DFT results

2H-SnS2 (P-3m1), at 3 GPa; DFT-LDA; average volume per atom: 20.4 Å3/atom
TiPtSi (titanium platinum silicide) (F-43m, #216); r²SCAN; average volume per atom: 16.9 Å3/atom
rhombohedral KNbO₃ (R3m, #160), uniaxial strain ∥ [11-20]: -0.8%; GGA-PBE; average volume per atom: 13.4 Å3/atom [experimental value: unstrained KNbO3 (P4mm): volume = 12.98 Å³/atom (diffraction)]
WS₃ (tungsten sulfide) (P4/nmm, #129), under 3 GPa pressure; rev-vdW-DF2; average volume per atom: 26.2 Å3/atom